Simulation summary

DFT (r2SCAN) run on LaPdZn3 (space group P63/mmc) finished: g(EF) = 0.50 per eV per atom
r2SCAN+rVV10 run on BiHo₃K₄Te₈ (space group #166) finished: minimum holmium–tellurium bond distance d_min = 3.08 Å, minimum bismuth–tellurium bond distance d_min = 3.13 Å, minimum potassium–tellurium bond distance d_min = 3.45 Å
r2SCAN+rVV10 run on LaKCs₂Br₆ (space group #14) finished: occupation n_5p per Cs atom = 6.0, DOS-weighted average of E − E_VBM over occupied Cs 5p states = -6.18 eV, occupation n_3p per K atom = 6.0, DOS-weighted average of E − E_VBM over occupied K 3p states = -11.36 eV, occupation n_5d per La atom = 1.6, occupation n_4f per La atom = 0.2
DFT (r2SCAN) run on Gd(IO₃)₃ (gadolinium iodate) (space group #14) finished: volume = 15.7 Å³ per atom [experimental value: volume = 15.49 Å³/atom (diffraction)]
r2SCAN+U run on CaCrTiP₃O₁₂ (space group #161) finished: occupation n_3d per Cr atom = 4.0, DOS-weighted average of E − E_VBM over occupied Cr 3d states = -2.13 eV, occupation n_3d per Ti atom = 1.9, DOS-weighted average of E − E_VBM over occupied Ti 3d states = -4.67 eV, occupation n_3p per P atom = 1.0, DOS-weighted average of E − E_VBM over occupied P 3p states = -5.78 eV
r2SCAN+U+rVV10 run on CrP₅O₁₅ (space group #7) finished: largest local spin moment inside an integration sphere = 2.41 μ_B, min E(other magnetic orders) − min E(altermagnetic orders) = -2.4 meV per magnetic atom
r2SCAN+rVV10 run on NbTe₃ (space group #63) finished: electric field gradient Vzz at Nb = 6.44 ×10²¹ V/m², EFG asymmetry parameter η at the Nb site = 0.08, Nb quadrupolar coupling constant CQ (absolute value) = 49.9 MHz, Nb NQR frequency ν_NQR (highest line) = 8.30 MHz
DFT (r2SCAN) run on In₄Rh₃ (space group #166) finished: volume-normalized absorption cross section of a small nanosphere in water (400–700 nm) = 24 μm²/μm³, volume-normalized absorption cross section of a small nanosphere in water (700–1350 nm) = 6.1 μm²/μm³